Computed values

We ran r2SCAN on Sr3CaO4 [Pm-3m, No. 221] and found that its formation enthalpy is -3.00 eV atom⁻¹.

We ran r2SCAN on MgAu2 [Cmcm, No. 63] and found that its formation enthalpy is -0.47 eV atom⁻¹.

When V2O(PO4) [I41/amd, No. 141] is calculated with r2SCAN, the formation enthalpy is -2.54 eV atom⁻¹.

When Gd2ZrO5 [Cmcm, No. 63] is calculated with HSE06, the formation enthalpy is -3.57 eV atom⁻¹.

Measurements on RhGa (Pm-3m) find a formation enthalpy of -146 kJ/mol (give or take 0.024, by direct synthesis calorimetry). We ran r²SCAN+rVV10 on CsCl-type RhGa and found that its formation enthalpy is -0.74 eV atom⁻¹.

When Ti3CuO [Cmcm] is calculated with r²SCAN+rVV10, the formation enthalpy is -1.28 eV atom⁻¹.

We ran r2SCAN on AgSn4 [Ccce, No. 68] and found that its formation enthalpy is 0.15 eV atom⁻¹.

We ran r²SCAN+rVV10 on Zr5Te6 [P-3m1, No. 164] and found that its formation enthalpy is -1.06 eV atom⁻¹.

When HgCdTe2 [R3m, No. 160] is calculated with HSE06+D3, the formation enthalpy is -0.33 eV atom⁻¹.

When Ca16Al24Cr3TaO64 [I-4, No. 82] is calculated with r2SCAN, the formation enthalpy is -3.13 eV atom⁻¹.

When AgBiO3 [R-3, No. 148] is calculated with r2SCAN, the formation enthalpy is -0.66 eV atom⁻¹.

When Ag2BiO3 [Pnn2, No. 34] is calculated with r²SCAN+rVV10, the formation enthalpy is -0.68 eV atom⁻¹.

Experiment gives MnMoO4 (C2/m) a formation enthalpy of -284.8 kcal/mol (298 K, solution calorimetry). When wolframite-type MnMoO4 [P2/c] is calculated with r²SCAN+U, the formation enthalpy is -2.07 eV atom⁻¹.

When CaAl2Ge2 [P-3m1] is calculated with r2SCAN, the formation enthalpy is -0.48 eV atom⁻¹.

We ran r2SCAN on BiMnVO5 [P-1] and found that its formation enthalpy is -2.11 eV atom⁻¹.

When Pb3Bi2Te2S4 [R-3m, No. 166] is calculated with r²SCAN+rVV10, the formation enthalpy is -0.52 eV atom⁻¹.

When HfMn6Ga2Sn4 [P6/mmm] is calculated with r2SCAN, the formation enthalpy is -0.15 eV atom⁻¹.

When ThRh2Si2 [I4/mmm, No. 139] is calculated with r2SCAN, the formation enthalpy is -1.14 eV atom⁻¹.

When Ba2ZnO3 [C2/c, No. 15] is calculated with r2SCAN, the formation enthalpy is -2.46 eV atom⁻¹.

When Er2InTe [R-3m, No. 166] is calculated with r2SCAN, the formation enthalpy is -0.98 eV atom⁻¹.

When Heusler Cu2MnSn is calculated with r2SCAN, the formation enthalpy is 0.00 eV atom⁻¹.

When HfTiC [C2/m, No. 12] is calculated with PBEsol, the formation enthalpy is -0.66 eV atom⁻¹.

When Rb3GeSe3 [C2/c, No. 15] is calculated with r²SCAN+rVV10, the formation enthalpy is -1.17 eV atom⁻¹.

We ran r2SCAN on Mg8V5O16 [P1, No. 1] and found that its formation enthalpy is -2.80 eV atom⁻¹.

When Bi4Cu4Se9 [Pnma] is calculated with r²SCAN+rVV10, the formation enthalpy is -0.31 eV atom⁻¹.

When VSi15(CN2)8N16 [P1, No. 1] is calculated with r2SCAN, the formation enthalpy is -0.75 eV atom⁻¹.

When MnAu8Sc7S16 [C2/m, No. 12] is calculated with r²SCANh, the formation enthalpy is -1.33 eV atom⁻¹.

We ran PBEsol on CoGaGe2 [Cmcm, No. 63] and found that its formation enthalpy is -0.14 eV atom⁻¹.

We ran r2SCAN on Ca2Nd2NiMnO8 [Cmme, No. 67] and found that its formation enthalpy is -2.86 eV atom⁻¹.

We ran r2SCAN on Ta2CoAl3 [R-3m, No. 166] and found that its formation enthalpy is -0.43 eV atom⁻¹.

When Ti3GeN2 [P63/mmc, No. 194] is calculated with r2SCAN, the formation enthalpy is -1.51 eV atom⁻¹.

We ran r2SCAN on Ca4Ni2CuC5 [C2/m, No. 12] and found that its formation enthalpy is -0.23 eV atom⁻¹.